Formula & Symmetry & System & Theory & Result & measured \\
\hline
monoclinic NiSb$_{2}$Te$_{5}$ & C2/m & - & r2SCAN+rVV10 & mass density 6.72 g/cm³; energy relative to competing phases 50 meV atom⁻¹; atomisation energy per atom 3.00 eV atom⁻¹; density of states at the Fermi level 0.30 per eV per atom & - \\
cubic Mn$_{3}$PtB & Pm$\bar{3}$m & - & r2SCAN & shear modulus of elasticity 62 GPa; Young's modulus 160 GPa & - \\
orthorhombic silicon(IV) sulfide & Ibam & - & diffusion Monte Carlo on cohesion (with LDA's fixed nodes) & DMC atomization energy per atom 4.27 eV atom⁻¹ & cohesive energy = 4.21 eV per atom (heats of formation) \\
rhombohedral elemental sulfur (S) & R$\bar{3}$ & (11$\bar{2}$0)-oriented surface & r2SCAN+D4 & γ$_{surf}$ 0.15 J m⁻² & - \\
InRhVO6 & Pc & - & r2SCAN & computed bandgap 0.00 eV & - \\
tetragonal Cs$_{4}$MnFe$_{3}$O$_{8}$ & P$\bar{4}$ & - & HSE06 & ΔE$_{f}$ -1.71 eV atom⁻¹ & - \\
LaAu3C3 & P21/m & - & r2SCAN & mass density 10.73 g/cm³; energy relative to competing phases 68 meV atom⁻¹; atomisation energy per atom 5.67 eV atom⁻¹; density of states at the Fermi level 0.24 per eV per atom & - \\
orthorhombic CrRh$_{3}$O$_{6}$ & Pbca & - & r2SCAN+U & maximum local magnetic moment 2.39 Bohr magnetons; magnetic polarization J 0.00 T; E(lowest non-FM order) − E(FM) -8 meV per magnetic atom & - \\
(10$\bar{1}$4)-oriented rhombohedral Hf$_{11}$N$_{12}$ surface & R$\bar{3}$m & - & r2SCAN & γ$_{surf}$ 2.15 J m⁻² & - \\
AlMo4N5 & P63mc & - & r2SCAN & ΔE$_{f}$ -0.67 eV atom⁻¹ & - \\
monoclinic Mg$_{2}$MoO$_{5}$ & Cc & - & r2SCAN & mass density 4.19 g/cm³; atomisation energy per atom 5.45 eV atom⁻¹ & - \\
Lu4FeSbO10 & P21/c & - & r2SCAN+U & mass density 8.18 g/cm³; energy relative to competing phases 85 meV atom⁻¹ & - \\
triclinic RbIn$_{3}$Al$_{4}$Se$_{8}$ & P1 & - & r2SCAN+rVV10 & ΔE$_{f}$ -0.93 eV atom⁻¹ & - \\
rhombohedral Si$_{3}$B$_{2}$N$_{6}$ & R$\bar{3}$c & - & the RPA on formation and cohesion (on r2SCAN's orbitals) & RPA formation energy -0.61 eV atom⁻¹; RPA atomization energy per atom 5.45 eV atom⁻¹ & - \\
orthorhombic Fe$_{2}$PdAl$_{3}$ & Pmmm & - & r2SCAN & mass density 6.34 g/cm³; energy relative to competing phases 49 meV atom⁻¹; density of states at the Fermi level 0.31 per eV per atom & - \\
NbPt3Si & P4/mmm & - & r2SCAN & mass density 14.93 g/cm³; energy relative to competing phases 25 meV atom⁻¹; atomisation energy per atom 6.39 eV atom⁻¹; density of states at the Fermi level 0.36 per eV per atom & - \\
RuWO6 & P4/m & - & r2SCAN+rVV10 & mass density 6.27 g/cm³; atomisation energy per atom 5.54 eV atom⁻¹ & - \\
monoclinic C$_{6}$ON$_{4}$Se$_{4}$ & Cm & - & G₀W₀@r2SCAN & computed smallest vertical QP gap minus fundamental QP gap (G₀W₀ without e–h interaction) 0.10 eV & - \\
LiHgPb2 & R-3m & - & r2SCAN & net magnetic moment μ 0.00 Bohr magnetons per atom & - \\
cubic Cd$_{6}$TcO$_{8}$ & Fm$\bar{3}$m & - & r2SCAN & shear modulus of elasticity 48 GPa; Young's modulus 128 GPa & - \\
triclinic Ru$_{3}$As$_{2}$ & P$\bar{1}$ & - & r2SCAN+rVV10 & mass density 9.66 g/cm³; energy relative to competing phases 97 meV atom⁻¹; atomisation energy per atom 5.42 eV atom⁻¹; density of states at the Fermi level 0.40 per eV per atom & - \\
K2V3O8 & P4bm & - & r2SCAN+U & computed E$_{g}$^dir 1.68 eV & optical gap = 0.5 eV (in the basal plane, ab-plane reflectance with Kramers-Kronig analysis) \\
trigonal RbAgSnBi$_{2}$ & P3m1 & - & r2SCAN & ΔE$_{f}$ -0.08 eV atom⁻¹ & - \\
rhombohedral magnesium metagermanate (MgGeO$_{3}$) & R$\bar{3}$c & - & r2SCAN & optical dielectric constant calculated with r2SCAN 3.50 & - \\